Relaxed structures from a DFT study of interstitial Co in SrBi2Ta2O9 (Cmc21)

They can include metastable forms and reference structures, such as a clean host or a free molecule. Learned potentials proposed many of the starting structures, and made any amorphous part.

A periodic cell (Bi16CoO72Sr8Ta16, charge +3, atomic moments summing to 2 μB), relaxed in r2SCAN with forces of up to 0.13 eV/Å left:
113
Lattice="0 0 -11.1166 0 11.1055 -5.5583 12.5713 -2.7764 0" pbc="T T T"
O 10.379 8.465 -15.55
O 1.702 8.387 -15.402
O 6.344 8.407 -15.086
O 0.001 6.742 -14.092
O 3.958 7.343 -14.132
Ta 10.458 4.188 -14.014
O 8.596 4.513 -14.024
Ta 2.107 6.972 -13.997
Sr 0.009 9.721 -13.991
Bi 7.48 6.674 -13.489
Bi 5.076 9.552 -13.547
O 10.473 2.682 -12.767
O 10.383 8.214 -12.776
O 2.085 5.507 -12.715
O 1.725 2.746 -12.617
O 10.857 5.466 -12.586
O 1.725 8.306 -12.606
O 6.037 5.419 -12.407
O 6.076 2.775 -12.339
O 6.304 8.226 -12.307
O 8.628 1.067 -11.342
O 3.945 3.853 -11.31
O 0.008 4.413 -11.263
O 8.653 6.394 -11.303
O 12.519 7.195 -11.289
O 3.978 9.431 -11.266
Sr 0.029 1.388 -11.188
Ta 10.498 1.35 -11.245
Ta 2.091 4.173 -11.215
Sr 0.032 6.939 -11.223
Ta 10.548 6.985 -11.232
Ta 2.129 9.72 -11.219
Co 5.876 4.229 -10.999
Bi 4.969 1.354 -10.772
Bi 8.527 4.274 -10.789
Bi 4.962 7.227 -10.756
Bi 7.58 -1.217 -10.71
O 10.414 2.954 -10.052
O 10.381 8.456 -9.986
O 2.095 0.068 -9.939
O 2.114 5.64 -9.926
O 10.857 0.097 -9.812
O 1.725 2.819 -9.832
O 10.857 5.617 -9.838
O 1.697 8.38 -9.842
O 6.134 2.924 -9.743
O 6.086 5.505 -9.746
O 6.261 0.074 -9.535
O 6.304 8.411 -9.532
O 8.678 4.538 -8.671
O 12.53 -1.631 -8.524
O 8.617 -0.938 -8.53
O 3.963 1.688 -8.492
O 12.556 3.913 -8.529
O 3.967 7.371 -8.501
Ta 10.481 -1.358 -8.43
Ta 2.113 1.401 -8.438
Sr 0.037 4.153 -8.413
Ta 10.607 4.18 -8.366
Ta 2.141 6.974 -8.437
Sr 0.021 9.758 -8.412
Bi 5.047 9.544 -7.965
Bi 7.637 1.172 -7.912
Bi 4.968 3.942 -7.899
Bi 7.538 6.769 -7.892
O 10.448 2.653 -7.229
O 2.119 5.499 -7.164
O 10.434 8.23 -7.229
O 2.05 -0.067 -7.148
O 1.707 2.737 -7.062
O 1.674 8.292 -7.058
O 10.877 -0.072 -7.032
O 10.875 5.486 -7.024
O 6.325 -0.116 -6.752
O 6.313 2.668 -6.783
O 6.258 5.43 -6.797
O 6.34 8.27 -6.748
O 8.604 6.579 -5.884
O 8.63 1.008 -5.814
O 3.952 3.779 -5.759
O 12.565 1.646 -5.747
Ta 2.098 4.167 -5.661
Ta 10.468 6.98 -5.65
O 12.525 7.195 -5.721
O 3.958 9.365 -5.747
Ta 2.106 9.709 -5.666
Sr 0.03 1.41 -5.638
Ta 10.496 1.378 -5.648
Sr 0.024 6.952 -5.593
Bi 7.569 -1.237 -5.156
Bi 5.044 1.449 -5.245
Bi 7.517 4.297 -5.218
Bi 5.017 7.15 -5.164
O 2.042 0.07 -4.376
O 10.45 2.888 -4.434
O 2.119 5.627 -4.376
O 10.869 0.077 -4.265
O 1.69 2.842 -4.277
O 10.798 5.644 -4.264
O 6.292 0.081 -3.98
O 6.265 2.843 -4.048
O 6.241 5.599 -4.014
O 3.938 1.73 -3.057
O 12.545 -1.607 -2.958
Ta 10.471 -1.36 -2.88
O 8.623 -0.888 -2.926
Ta 2.083 1.411 -2.888
Sr 0.017 4.203 -2.862
Bi 4.89 3.932 -2.697
Bi 7.548 1.218 -2.375
O 2.086 -0.059 -1.601
O 10.894 -0.06 -1.474
O 6.254 -0.039 -1.166

A periodic cell (Bi16CoO72Sr8Ta16, charge +3, atomic moments summing to 3.8 μB), relaxed in r2SCAN with forces of up to 0.12 eV/Å left:
113
Lattice="0 0 -11.1166 0 11.1055 -5.5583 12.5713 -2.7764 0" pbc="T T T"
O 10.394 8.45 -15.549
O 1.714 8.377 -15.404
O 6.352 8.415 -15.109
O 8.611 4.501 -14.05
O 0.015 6.721 -14.099
O 3.969 7.344 -14.135
Ta 10.475 4.178 -14.02
Ta 2.124 6.965 -14.005
Sr 0.009 9.715 -14
Bi 5.101 9.567 -13.6
Bi 7.491 6.645 -13.468
O 10.49 2.67 -12.778
O 10.372 8.201 -12.762
O 2.102 5.487 -12.725
O 1.721 2.738 -12.619
O 10.888 5.462 -12.606
O 1.74 8.289 -12.611
O 6.133 2.665 -12.454
O 6.062 5.398 -12.405
O 6.295 8.24 -12.319
O 8.61 1.111 -11.311
Ta 10.474 1.328 -11.257
O 3.952 3.802 -11.326
O 0.023 4.413 -11.252
O 8.669 6.275 -11.29
O 12.528 7.178 -11.312
O 3.961 9.448 -11.251
Sr 0.014 1.369 -11.191
Ta 2.045 4.174 -11.221
Sr 0.026 6.94 -11.234
Ta 10.515 6.924 -11.23
Ta 2.081 9.724 -11.227
Co 5.65 4.454 -10.867
Bi 5.067 1.398 -10.829
Bi 4.883 7.394 -10.763
Bi 7.602 -1.234 -10.731
Bi 8.379 4.082 -10.74
O 10.379 2.972 -10.088
O 10.395 8.421 -9.991
O 2.105 0.065 -9.945
O 2.15 5.633 -9.942
O 1.686 8.37 -9.854
O 10.852 0.096 -9.819
O 1.734 2.814 -9.84
O 6.243 2.973 -9.787
O 10.91 5.621 -9.816
O 6.297 0.075 -9.55
O 6.094 5.675 -9.622
O 6.29 8.468 -9.537
O 8.672 4.514 -8.67
O 12.532 -1.633 -8.528
O 8.625 -0.952 -8.537
O 3.978 1.707 -8.48
O 12.56 3.874 -8.547
O 3.943 7.428 -8.509
Ta 10.483 -1.387 -8.426
Ta 2.134 1.397 -8.449
Sr 0.031 4.126 -8.41
Ta 10.607 4.18 -8.389
Ta 2.131 6.971 -8.438
Sr 0.02 9.761 -8.412
Bi 7.48 6.767 -7.97
Bi 7.652 1.16 -7.928
Bi 5.027 9.572 -7.927
Bi 4.945 3.912 -7.831
O 2.06 -0.075 -7.164
O 10.456 2.639 -7.249
O 2.141 5.485 -7.178
O 10.461 8.223 -7.221
O 1.71 2.726 -7.068
O 1.658 8.278 -7.062
O 10.878 -0.083 -7.037
O 10.878 5.471 -7.03
O 6.33 -0.114 -6.768
O 6.324 2.646 -6.794
O 6.257 5.423 -6.786
O 6.323 8.253 -6.766
O 8.608 6.563 -5.867
O 8.633 1.004 -5.814
O 3.954 3.761 -5.768
O 0.007 4.416 -5.758
O 3.953 9.352 -5.769
Ta 10.495 1.372 -5.663
Ta 2.084 4.159 -5.664
Ta 10.453 6.962 -5.659
O 12.546 7.183 -5.723
Ta 2.095 9.706 -5.667
Sr 0.018 1.388 -5.649
Sr 0.023 6.948 -5.593
Bi 5.058 1.425 -5.28
Bi 7.594 -1.224 -5.158
Bi 7.564 4.329 -5.235
Bi 5.035 7.13 -5.178
O 2.029 0.069 -4.385
O 10.467 2.878 -4.446
O 2.135 5.62 -4.389
O 10.866 0.064 -4.275
O 1.689 2.838 -4.285
O 10.82 5.63 -4.274
O 6.293 2.833 -4.092
O 6.307 0.105 -3.996
O 6.272 5.601 -4.019
O 3.934 1.733 -3.08
O 12.555 -1.606 -2.962
O 8.621 -0.973 -2.968
Ta 10.462 -1.386 -2.901
Ta 2.076 1.405 -2.891
Sr 0.006 4.188 -2.877
Bi 4.929 3.873 -2.711
Bi 7.527 1.266 -2.437
O 2.101 -0.07 -1.614
O 10.871 -0.068 -1.481
O 6.296 -0.06 -1.172

A periodic cell (Bi16CoO72Sr8Ta16, charge +1), relaxed in r2SCAN with forces of up to 0.15 eV/Å left:
113
Lattice="0 0 -11.1166 0 11.1055 -5.5583 12.5713 -2.7764 0" pbc="T T T"
O 10.396 8.396 -15.499
O 1.709 8.388 -15.392
O 6.314 8.429 -15.123
O 0.011 6.726 -14.086
O 3.955 7.342 -14.13
Ta 10.471 4.192 -14.004
Ta 2.108 6.967 -13.997
Sr -0.001 9.726 -14.012
O 8.613 4.525 -13.926
Bi 7.476 6.712 -13.504
Bi 5.046 9.567 -13.545
O 10.537 2.701 -12.718
O 2.115 5.494 -12.72
O 10.415 8.263 -12.728
O 1.752 2.73 -12.604
O 10.914 5.519 -12.62
O 1.712 8.291 -12.601
O 6.035 5.523 -12.376
O 6.14 2.784 -12.316
O 6.291 8.255 -12.321
O 8.645 1.08 -11.332
O 0.029 4.384 -11.296
O 8.655 6.462 -11.333
O 12.543 7.219 -11.287
O 3.967 9.434 -11.307
Sr 0.022 1.372 -11.203
Ta 10.521 1.356 -11.226
O 3.961 3.861 -11.243
Ta 2.116 4.165 -11.208
Sr 0.028 6.919 -11.217
Ta 10.562 6.975 -11.229
Ta 2.123 9.718 -11.22
Co 6.138 4.222 -10.966
Bi 8.508 4.273 -10.971
Bi 4.949 7.136 -10.798
Bi 7.557 -1.208 -10.742
Bi 4.95 1.448 -10.738
O 2.098 0.078 -9.953
O 10.892 0.015 -9.856
O 10.572 2.782 -9.889
O 2.096 5.648 -9.93
O 10.411 8.417 -9.944
O 1.716 2.825 -9.82
O 10.916 5.604 -9.85
O 1.695 8.388 -9.835
O 6.14 2.882 -9.621
O 6.007 5.568 -9.593
O 6.294 8.38 -9.568
O 6.258 0.086 -9.55
O 8.691 4.534 -8.737
O 8.617 -0.948 -8.563
O 12.544 -1.637 -8.513
O 3.945 1.662 -8.501
O 0.002 6.707 -8.479
O 3.944 7.386 -8.484
Ta 10.468 -1.361 -8.446
Ta 2.089 1.397 -8.435
Sr 0.01 4.169 -8.422
Ta 10.569 4.178 -8.399
Ta 2.121 6.97 -8.429
Sr 0.01 9.751 -8.401
Bi 7.433 6.702 -8.105
Bi 7.574 1.218 -7.956
Bi 4.967 3.959 -8.021
Bi 5.027 9.527 -7.979
O 2.055 -0.085 -7.169
O 2.133 5.481 -7.164
O 10.438 8.254 -7.178
O 10.867 -0.038 -7.063
O 10.428 2.728 -7.139
O 1.706 2.73 -7.049
O 10.869 5.511 -7.049
O 1.672 8.283 -7.046
O 6.302 -0.096 -6.784
O 6.3 2.697 -6.785
O 6.246 5.412 -6.824
O 6.315 8.231 -6.805
O 8.62 1.003 -5.806
O 8.591 6.536 -5.823
O 3.946 9.338 -5.773
O 12.552 1.644 -5.741
O 3.938 3.753 -5.669
Ta 2.108 4.161 -5.655
Ta 10.412 6.947 -5.667
O 12.551 7.181 -5.713
Ta 2.086 9.711 -5.667
Sr 0.008 1.414 -5.642
Ta 10.476 1.379 -5.648
Sr 0.003 6.948 -5.609
Bi 7.488 4.333 -5.267
Bi 7.534 -1.205 -5.192
Bi 5.01 1.536 -5.224
Bi 5.019 7.159 -5.21
O 2.07 0.083 -4.392
O 10.433 2.843 -4.365
O 2.105 5.632 -4.38
O 10.868 0.048 -4.277
O 1.662 2.836 -4.269
O 10.814 5.593 -4.284
O 6.274 0.092 -3.993
O 6.269 2.865 -4.017
O 6.237 5.607 -4.02
O 3.938 1.752 -3.05
O 12.556 -1.62 -2.943
Ta 10.457 -1.36 -2.873
O 8.617 -0.917 -2.944
Ta 2.085 1.412 -2.891
Sr 0.012 4.194 -2.858
Bi 4.923 3.987 -2.601
Bi 7.518 1.228 -2.387
O 2.099 -0.076 -1.62
O 10.894 -0.058 -1.489
O 6.248 -0.046 -1.181

A periodic cell (Bi16CoO72Sr8Ta16, charge +1, atomic moments summing to 2 μB), relaxed in r2SCAN with forces of up to 0.18 eV/Å left:
113
Lattice="0 0 -11.1166 0 11.1055 -5.5583 12.5713 -2.7764 0" pbc="T T T"
O 10.42 8.398 -15.491
O 1.712 8.383 -15.39
O 6.31 8.411 -15.128
O 0.019 6.717 -14.078
O 3.959 7.339 -14.132
Ta 10.472 4.19 -14.005
Ta 2.112 6.962 -13.995
Sr 0.003 9.727 -14.014
O 8.62 4.52 -13.915
Bi 5.054 9.558 -13.56
Bi 7.468 6.714 -13.533
O 10.534 2.708 -12.705
O 2.128 5.486 -12.719
O 10.414 8.266 -12.721
O 1.775 2.73 -12.602
O 10.915 5.517 -12.615
O 1.719 8.285 -12.6
O 6.087 2.668 -12.405
O 6.074 5.476 -12.437
O 6.297 8.258 -12.323
O 8.639 1.074 -11.318
O 0.034 4.378 -11.29
O 8.662 6.465 -11.316
O 12.549 7.218 -11.3
O 3.964 9.419 -11.278
Sr 0.022 1.374 -11.203
Ta 10.509 1.352 -11.226
O 3.971 3.857 -11.205
Ta 2.119 4.164 -11.205
Sr 0.028 6.91 -11.224
Ta 10.569 6.979 -11.232
Ta 2.113 9.718 -11.22
Co 6.046 4.261 -10.923
Bi 8.504 4.305 -10.946
Bi 7.562 -1.229 -10.758
Bi 4.93 7.21 -10.763
Bi 4.955 1.426 -10.733
O 2.1 0.078 -9.951
O 10.892 0.019 -9.851
O 10.554 2.794 -9.898
O 10.913 5.596 -9.855
O 2.096 5.652 -9.933
O 10.443 8.407 -9.936
O 1.717 2.823 -9.819
O 1.667 8.388 -9.841
O 6.26 0.048 -9.552
O 6.179 2.815 -9.612
O 6.286 8.437 -9.562
O 5.992 5.676 -9.496
O 8.691 4.536 -8.739
O 8.618 -0.963 -8.563
O 12.551 -1.636 -8.503
O 3.946 1.669 -8.494
O 12.569 3.927 -8.481
O 3.921 7.434 -8.52
Ta 10.466 -1.36 -8.444
Ta 2.089 1.397 -8.434
Sr 0.01 4.164 -8.424
Ta 10.57 4.178 -8.392
Ta 2.105 6.977 -8.433
Sr 0.003 9.76 -8.397
Bi 7.407 6.742 -8.114
Bi 7.557 1.22 -7.996
Bi 4.974 3.95 -7.97
Bi 5.008 9.561 -7.962
O 2.07 -0.089 -7.169
O 2.14 5.488 -7.171
O 10.453 8.259 -7.166
O 10.868 -0.035 -7.061
O 1.705 2.73 -7.05
O 10.43 2.729 -7.137
O 10.861 5.513 -7.045
O 1.664 8.283 -7.045
O 6.295 -0.087 -6.79
O 6.323 2.696 -6.784
O 6.261 5.41 -6.801
O 6.284 8.225 -6.807
O 8.62 1.011 -5.798
O 8.594 6.554 -5.77
O 3.943 9.336 -5.769
O 12.562 1.647 -5.745
O 3.943 3.767 -5.717
Ta 2.1 4.164 -5.66
Ta 10.412 6.95 -5.659
O 12.561 7.181 -5.709
Ta 2.081 9.71 -5.663
Sr 0.009 1.417 -5.641
Ta 10.468 1.376 -5.648
Sr 0.003 6.947 -5.604
Bi 7.509 4.337 -5.283
Bi 7.544 -1.186 -5.197
Bi 5.012 1.517 -5.242
Bi 5.005 7.143 -5.212
O 2.06 0.078 -4.394
O 10.444 2.84 -4.361
O 2.116 5.631 -4.383
O 10.869 0.046 -4.276
O 1.674 2.842 -4.273
O 10.827 5.591 -4.279
O 6.273 2.873 -4.051
O 6.274 0.113 -4
O 6.245 5.605 -4.038
O 3.935 1.735 -3.095
O 8.615 -0.968 -2.963
Ta 10.448 -1.362 -2.873
O 0 1.167 -2.939
Ta 2.083 1.407 -2.892
Sr 0.013 4.186 -2.856
Bi 4.935 3.967 -2.638
Bi 7.487 1.261 -2.388
O 2.111 -0.078 -1.62
O 10.886 -0.054 -1.491
O 6.27 -0.083 -1.179

A periodic cell (Bi16CoO72Sr8Ta16, charge +2, atomic moments summing to 1 μB), relaxed in r2SCAN with forces of up to 0.11 eV/Å left:
113
Lattice="0 0 -11.1166 0 11.1055 -5.5583 12.5713 -2.7764 0" pbc="T T T"
O 10.372 8.433 -15.536
O 1.694 8.383 -15.402
O 6.33 8.42 -15.097
O 0.001 6.732 -14.094
O 3.95 7.35 -14.143
Ta 10.459 4.187 -14.008
O 8.598 4.518 -13.951
Sr 12.57 6.941 -14.002
Ta 2.103 6.969 -14
Bi 7.468 6.698 -13.492
Bi 5.065 9.587 -13.547
O 10.39 8.222 -12.765
O 10.498 2.683 -12.748
O 2.104 5.503 -12.717
O 1.73 2.734 -12.615
O 10.889 5.481 -12.6
O 1.717 8.3 -12.606
O 5.976 5.546 -12.38
O 6.181 2.846 -12.298
O 6.308 8.272 -12.306
O 8.643 1.067 -11.333
O 3.957 3.83 -11.304
O 0.027 4.393 -11.288
O 8.648 6.4 -11.331
O 12.524 7.206 -11.286
O 3.973 9.46 -11.302
Ta 10.519 1.347 -11.235
Sr 0.028 1.373 -11.198
Ta 2.11 4.165 -11.216
Sr 0.035 6.925 -11.218
Ta 10.55 6.972 -11.232
Ta 2.127 9.719 -11.221
Co 5.996 4.262 -10.958
Bi 8.501 4.249 -10.915
Bi 4.971 7.192 -10.789
Bi 7.57 -1.204 -10.721
Bi 4.97 1.427 -10.73
O 10.517 2.856 -9.978
O 10.375 8.436 -9.979
O 2.083 0.065 -9.944
O 2.121 5.635 -9.925
O 10.881 0.049 -9.835
O 1.722 2.818 -9.83
O 10.884 5.607 -9.85
O 1.709 8.379 -9.843
O 6.066 5.552 -9.684
O 6.117 2.916 -9.637
O 6.261 0.085 -9.534
O 6.305 8.411 -9.547
O 8.683 4.509 -8.746
O 12.532 -1.64 -8.523
O 8.617 -0.932 -8.545
O 3.949 1.66 -8.499
O 12.568 3.924 -8.51
O 3.962 7.375 -8.47
Ta 10.472 -1.364 -8.438
Ta 2.09 1.396 -8.439
Sr 0.021 4.163 -8.421
Ta 10.583 4.172 -8.397
Ta 2.142 6.969 -8.434
Sr 0.017 9.745 -8.41
Bi 4.968 3.945 -7.955
Bi 7.504 6.745 -7.953
Bi 5.053 9.54 -7.98
Bi 7.612 1.207 -7.925
O 2.036 -0.073 -7.156
O 10.441 2.68 -7.196
O 2.124 5.488 -7.161
O 10.433 8.232 -7.219
O 1.703 2.734 -7.06
O 1.673 8.287 -7.053
O 10.871 -0.065 -7.046
O 10.858 5.488 -7.044
O 6.314 -0.092 -6.765
O 6.305 2.687 -6.766
O 6.257 5.413 -6.811
O 6.337 8.257 -6.772
O 8.593 6.565 -5.892
O 8.624 1.016 -5.816
Ta 10.489 1.379 -5.651
O 12.556 1.642 -5.743
O 3.943 3.758 -5.71
Ta 2.105 4.161 -5.658
Ta 10.445 6.963 -5.663
O 12.521 7.18 -5.72
O 3.951 9.346 -5.745
Ta 2.101 9.704 -5.669
Sr 0.02 1.409 -5.639
Sr 0.008 6.948 -5.607
Bi 7.551 -1.223 -5.182
Bi 5.025 1.491 -5.217
Bi 7.493 4.298 -5.237
Bi 5.015 7.164 -5.176
O 2.056 0.072 -4.381
O 10.435 2.868 -4.406
O 2.11 5.625 -4.376
O 10.865 0.062 -4.273
O 1.677 2.831 -4.274
O 10.786 5.618 -4.275
O 6.287 0.083 -3.983
O 6.273 2.846 -4.023
O 6.235 5.593 -4.011
O 12.544 -1.622 -2.961
O 3.944 1.733 -3.033
Ta 10.469 -1.364 -2.88
O 8.623 -0.892 -2.924
Ta 2.089 1.41 -2.888
Sr 0.017 4.196 -2.862
Bi 4.924 3.975 -2.629
Bi 7.557 1.205 -2.383
O 2.08 -0.069 -1.606
O 10.901 -0.068 -1.483
O 6.259 -0.034 -1.174

A periodic cell (Bi16CoO72Sr8Ta16, charge +2, atomic moments summing to 2.9 μB), relaxed in r2SCAN with forces of up to 0.25 eV/Å left:
113
Lattice="0 0 -11.1166 0 11.1055 -5.5583 12.5713 -2.7764 0" pbc="T T T"
O 10.398 8.436 -15.528
O 1.71 8.378 -15.396
O 6.332 8.417 -15.113
O 0.015 6.719 -14.09
O 3.964 7.334 -14.134
Ta 10.468 4.182 -14.014
O 8.613 4.511 -13.992
Ta 2.117 6.962 -13.998
Sr 0.005 9.716 -14.002
Bi 5.096 9.568 -13.57
Bi 7.508 6.682 -13.485
O 10.488 2.685 -12.752
O 2.103 5.485 -12.721
O 10.362 8.216 -12.748
O 1.735 2.732 -12.61
O 10.898 5.473 -12.604
O 1.733 8.289 -12.603
O 6.146 2.702 -12.403
O 6.103 5.448 -12.431
O 6.319 8.259 -12.308
O 8.62 1.09 -11.307
O 3.94 3.822 -11.261
O 0.013 4.398 -11.271
O 8.669 6.304 -11.299
O 12.523 7.196 -11.312
Ta 10.491 1.338 -11.242
Sr 0.013 1.369 -11.195
Ta 2.08 4.163 -11.215
Sr 0.027 6.923 -11.229
Ta 10.539 6.941 -11.229
O 3.963 9.45 -11.247
Ta 2.103 9.722 -11.222
Co 5.765 4.38 -10.865
Bi 5.051 1.429 -10.773
Bi 8.4 4.148 -10.816
Bi 7.588 -1.234 -10.732
Bi 4.933 7.314 -10.748
O 10.436 2.923 -10.034
O 10.399 8.413 -9.97
O 2.095 0.069 -9.943
O 2.108 5.64 -9.936
O 10.865 0.073 -9.821
O 1.708 2.813 -9.829
O 10.909 5.61 -9.83
O 1.667 8.38 -9.848
O 6.26 2.891 -9.671
O 6.068 5.723 -9.567
O 6.284 0.056 -9.534
O 6.29 8.488 -9.533
O 8.672 4.52 -8.716
O 12.529 -1.642 -8.509
O 8.622 -0.951 -8.549
O 3.962 1.7 -8.477
O 12.554 3.896 -8.516
O 3.93 7.441 -8.521
Ta 10.474 -1.379 -8.428
Ta 2.115 1.399 -8.442
Sr 0.022 4.143 -8.413
Ta 10.589 4.18 -8.393
Ta 2.119 6.976 -8.439
Sr 0.01 9.764 -8.402
Bi 7.612 1.197 -7.951
Bi 7.431 6.768 -8.034
Bi 4.973 3.925 -7.876
Bi 5.019 9.586 -7.935
O 2.059 -0.078 -7.162
O 10.44 2.667 -7.215
O 2.142 5.489 -7.177
O 10.455 8.237 -7.2
O 1.701 2.728 -7.061
O 1.656 8.28 -7.054
O 10.871 -0.069 -7.038
O 10.855 5.486 -7.035
O 6.317 -0.092 -6.768
O 6.332 2.674 -6.769
O 6.261 5.421 -6.782
O 6.297 8.247 -6.783
O 8.627 1.017 -5.8
O 3.949 3.765 -5.765
O 0.002 4.422 -5.754
O 8.596 6.568 -5.825
O 3.943 9.343 -5.762
Ta 10.482 1.374 -5.656
Ta 2.089 4.164 -5.663
Ta 10.427 6.96 -5.658
O 12.546 7.178 -5.716
Ta 2.085 9.708 -5.664
Sr 0.016 1.4 -5.639
Sr 0.011 6.952 -5.597
Bi 7.543 4.336 -5.261
Bi 7.574 -1.189 -5.166
Bi 5.037 1.477 -5.232
Bi 5.019 7.146 -5.184
O 2.024 0.072 -4.385
O 10.461 2.868 -4.418
O 2.129 5.625 -4.387
O 10.867 0.06 -4.276
O 1.688 2.84 -4.279
O 10.816 5.619 -4.271
O 6.291 2.867 -4.058
O 6.297 0.125 -3.984
O 6.264 5.604 -4.022
O 3.938 1.713 -3.082
O 12.552 -1.604 -2.952
O 8.621 -0.956 -2.96
Ta 10.458 -1.376 -2.889
Ta 2.089 1.409 -2.889
Sr 0.009 4.186 -2.864
Bi 4.976 3.975 -2.664
Bi 7.524 1.273 -2.402
O 2.097 -0.074 -1.614
O 10.873 -0.063 -1.482
O 6.286 -0.053 -1.163

A periodic cell (Bi16CoO72Sr8Ta16, charge +4, atomic moments summing to 2.9 μB), relaxed in r2SCAN with forces of up to 0.19 eV/Å left:
113
Lattice="0 0 -11.1166 0 11.1055 -5.5583 12.5713 -2.7764 0" pbc="T T T"
O 10.392 8.494 -15.56
O 1.711 8.395 -15.397
O 6.357 8.367 -15.076
O 8.594 4.523 -14.072
O 0.002 6.753 -14.083
O 3.964 7.327 -14.132
Ta 10.455 4.19 -14.007
Ta 2.106 6.979 -13.99
Sr 0.016 9.726 -13.976
Bi 7.491 6.646 -13.506
Bi 5.078 9.515 -13.54
O 10.464 2.674 -12.78
O 10.384 8.215 -12.782
O 2.08 5.519 -12.701
O 1.778 2.767 -12.603
O 10.835 5.466 -12.576
O 1.736 8.316 -12.599
O 6.02 5.372 -12.456
O 5.978 2.808 -12.369
O 6.318 8.203 -12.297
O 8.606 1.052 -11.342
O 8.642 6.411 -11.297
O 12.511 7.186 -11.283
O 3.986 9.429 -11.256
Sr 0.032 1.398 -11.184
Ta 10.456 1.356 -11.245
Ta 2.013 4.203 -11.197
O 0.003 4.436 -11.249
Sr 0.016 6.974 -11.213
Ta 10.541 6.996 -11.228
Ta 2.138 9.724 -11.21
O 3.929 3.997 -11.135
Co 5.744 4.138 -11.097
Bi 4.96 1.242 -10.753
Bi 4.978 7.195 -10.761
Bi 7.587 -1.263 -10.702
Bi 8.489 4.31 -10.694
O 10.348 3.011 -10.082
O 10.381 8.479 -9.987
O 2.102 0.075 -9.937
O 6.114 5.415 -9.853
O 2.054 5.667 -9.911
O 10.848 0.137 -9.793
O 1.713 2.829 -9.826
O 6.139 2.886 -9.83
O 10.825 5.636 -9.818
O 1.702 8.395 -9.828
O 6.252 0.021 -9.531
O 6.312 8.382 -9.53
O 8.661 4.562 -8.597
O 12.538 -1.62 -8.523
O 8.618 -0.956 -8.528
O 3.974 1.679 -8.529
O 12.543 3.927 -8.523
O 3.98 7.343 -8.504
Ta 10.492 -1.35 -8.424
Ta 2.116 1.405 -8.435
Sr 0.038 4.159 -8.387
Ta 2.146 6.985 -8.429
Sr 0.025 9.773 -8.411
Ta 10.616 4.191 -8.345
Bi 5.051 9.524 -7.979
Bi 7.671 1.141 -7.899
Bi 4.996 3.937 -7.915
Bi 7.592 6.796 -7.848
O 10.449 2.64 -7.246
O 2.111 5.514 -7.152
O 10.425 8.227 -7.234
O 2.054 -0.055 -7.137
O 1.731 2.744 -7.058
O 1.678 8.306 -7.054
O 10.878 -0.076 -7.02
O 10.878 5.487 -7.001
O 6.34 -0.142 -6.752
O 6.329 2.656 -6.813
O 6.274 5.436 -6.824
O 6.347 8.275 -6.733
O 8.609 6.591 -5.858
O 8.633 1.009 -5.822
O 3.969 3.798 -5.758
O 12.567 1.643 -5.745
Ta 2.11 4.173 -5.659
O 12.531 7.209 -5.721
O 3.969 9.381 -5.737
Ta 2.112 9.716 -5.663
Sr 0.039 1.414 -5.632
Ta 10.503 1.384 -5.642
Sr 0.035 6.954 -5.578
Ta 10.491 6.99 -5.634
Bi 5.06 1.418 -5.275
Bi 7.549 4.282 -5.254
Bi 7.57 -1.281 -5.176
Bi 5.011 7.148 -5.175
O 2.027 0.075 -4.366
O 10.456 2.907 -4.448
O 2.122 5.626 -4.364
O 10.863 0.093 -4.251
O 1.696 2.85 -4.272
O 10.809 5.666 -4.248
O 6.28 2.831 -4.092
O 6.296 0.05 -3.993
O 6.238 5.568 -4.045
O 3.952 1.727 -3.104
O 12.544 -1.58 -2.931
Ta 10.486 -1.357 -2.872
O 8.625 -0.864 -2.901
Ta 2.106 1.422 -2.888
Sr 0.018 4.21 -2.866
Bi 4.897 3.964 -2.85
Bi 7.568 1.141 -2.406
O 2.1 -0.042 -1.593
O 10.89 -0.049 -1.454
O 6.251 -0.052 -1.167
